At the HSE06@PBE level, the (11-20) surface of B3P2Sb in P3m1 (8.5 Å film) shows a CBM depth below vacuum of 4.38 eV.
According to PBEsol, LaSi$_{2}$NbO$_{8}$ in I-4m2 has an a of 6.874 Å, a lattice parameter c of 5.986 Å, a calculated density of 4.883 g/cc, an average distance from each atom to its closest neighbor of 1.745 Å and a shortest nearest-neighbor distance of 1.634 Å.
At the PET-OMat-S (machine-learned potential) level, the (110) surface of TiSnSe4 in Imma (10.6 Å film) shows a surface formation energy of 0.20 J/m².
According to PET-OMat-S (machine-learned potential), a neutral S-on-Cu antisite defect (SCu) in CuCrS$_{2}$ in R3m (in-plane strain: +3% biaxial, plane: (0001), cell size: 28 atoms, μ$_{i}$ = μ$_{i}$(pure element)) has a ΔE$_{f}$ of 1.69 eV.
According to rev-vdW-DF2, an atomically thin sheet of SnZnSe$_{2}$ in R3m (1 layer thick) (remark: doubtful) has a CBM effective mass of 0.44 m0.
At the PBE level, TiTa$_{2}$Nb$_{2}$N$_{5}$ in C2/m shows an average DOS within approximately ±0.2 eV of the Fermi level of 0.349 states/eV per atom.
At the r2SCAN level, ordered Ge$_{0.5}$Si$_{0.5}$O$_{2}$ in C222$_{1}$ shows a Voigt–Reuss–Hill shear modulus of 32.73 GPa and an isotropic Young's modulus in the Voigt–Reuss–Hill (VRH) scheme of 62.71 GPa.
Measurements on Co3Sn2S2 (R-3m) find an ordered moment of 0.3 μB (rhombohedral shandite, for Co, earlier transport measurements as cited). According to PBEsol, shandite Co$_{3}$Sn$_{2}$S$_{2}$ has an average DOS within approximately ±0.4 eV of the Fermi level of 0.557 states/eV per atom, a spin polarisation near the Fermi level of 14.83 % and a largest atomic spin magnetic moment of 0.318 μB.
According to vdW-DF2, TeSe in P2 has a mixing energy relative to Te and Se in the P3121 structure of 4.994 meV atom⁻¹.
At the PBEsol level, the (010) Ta$_{2}$W$_{3}$ surface in Fmmm (6.8 Å thick film) shows an average distance from each atom to its closest neighbor of 2.717 Å, an extent of the slab's atomic coordinates along the surface normal of 4.615 Å and a shortest nearest-neighbor distance of 2.686 Å.
According to r2SCAN+D4, BiSbAsPO$_{8}$ in Pm has an enthalpy of formation of -1.75 eV atom⁻¹.
At the PW91 level, ZrTiC in R3m (remark: doubtful: it includes the strain energy of another functional's geometry) shows an enthalpy of formation of -0.69 eV atom⁻¹.
As measured, unstrained Zr0.5Ti0.5O2 (alloy, Pbcn) has a band gap of 3.65 eV (diffuse reflectance at room temperature). According to LDA, ordered Zr$_{0.5}$Ti$_{0.5}$O$_{2}$ in I-4m2 (+1.6% biaxial strain in the (001) plane) has a calculated largest gap near E$_{F}$ of 2.021 eV and a calculated energy of the lowest unoccupied state relative to the highest occupied state of 2.021 eV.
According to RPBE, Na$_{2}$BaNBr in P4/mmm has an average DOS within approximately ±0.4 eV of the Fermi level of 0.209 states/eV per atom.
At the HSE06@PBE level, the (11-20) ZrSiC$_{2}$ surface in P6$_{3}$mc (6.7 Å thick film) shows a CBM depth below vacuum of 2.31 eV.
According to PBEsol, the (100) surface of WMo in Cmmm (6.3 Å film) (remark: doubtful: it includes the strain energy of another functional's geometry) has a surface formation energy of 3.90 J/m².